Calculated properties

Compound; Space group; Case; Theory; Remark; Result; expt.
Zn2Cu9Fe; #123; -; r²SCAN; -; total magnetic moment per atom 0.27 μ_B/atom; -
fcc gold; -; (111) biaxial strain, ε = +1.5%; AM05; -; "optical reflectivity at a wavelength of 589 nm 53.77 %; optical constant n at 589 nm 1.352; imaginary part of the refractive index at 589 nm 2.483; optical constant n at 193 nm 1.842; imaginary part of the refractive index at 193 nm 1.471"; unstrained Au (Fm-3m): refractive index 0.23 (at 600 nm, bulk metal)
PrSCl; #129; under +2.4% shear between [110] and [001]; r²SCAN; -; "maximum local spin moment 1.870 μB; shear stress component 0.736 GPa"; -
GaNiCo2; #123; -; HSEsol; -; lowest Γ-point phonon frequency excluding acoustic modes (imaginary reported as negative) 163.1 cm^-1; -
In6AgCuNi4; #10; -; PET-OMat-S (machine-learned potential); -; bulk modulus 90 GPa; -
Sn3BaO4; #190; -; GGA-PBEsol; -; atomic volume 18.8 Å^3/atom; -
Pd5VAs; #123; -; GGA-PBEsol; -; "unit cell dimension a 3.911 angstrom; cell length c 6.912 angstrom; ρ_calc 10.34 g/cc; average nearest-neighbour interatomic distance 2.562 angstrom"; -
NaLaSi2O6; P4/mmm; -; GGA-PBEsol; without LO-TO splitting; highest-frequency Γ mode without LO–TO splitting 946 cm^-1; -
Ga2Sr2O5; #71; -; HSE; -; calculated bandgap 3.74 eV; -
Sn4GeS4Se; #160; -; HSE; -; calculated lowest direct bandgap 0.446 eV; -
C4H6; #12; -; r²SCAN+D3(BJ); -; electron effective mass m* 0.67 m0; -
VTe (vanadium monotelluride); #63; ε_biax = +2% in the (001) plane, all other strains zero; PBEsol+U; -; total magnetic moment per atom 0.00 μ_B/atom; -
W2B3; #44; (100) biaxial strain, ε = +1%; r²SCAN-L; -; density of states within about 0.2 eV of the Fermi energy 0.269 states/eV per atom; -
Cu2LuMg; #63; -; r²SCAN; -; "density of states within about 0.2 eV of the Fermi energy 0.482 states/eV per atom; structural energy difference relative to the Fm-3m form 58.83 meV per atom"; -
TiSe2; P63mc; -; r²SCAN+rVV10; -; atomic volume 22.5 Å^3/atom; TiSe2 (P-3m1): volume 21.80 Å³/atom (diffraction)
In2Te3 (indium sesquitelluride); #109; -; GGA-PBEsol; -; direction-averaged hole mass m_h (harmonic mean) 0.305 m0; In2Te3 (α, F-43m): hole mass 1.23 m_e (334 K, Hall effect)